DFT results

Cd4SiSe6 in Cc
functional: r²SCAN+rVV10
volume: 26.0 Å³/atom
measured: volume 25.83 Å³/atom (diffraction)

orthorhombic PbInBr$_{3}$ in Cmcm
functional: r²SCAN+rVV10
volume: 33.7 Å³/atom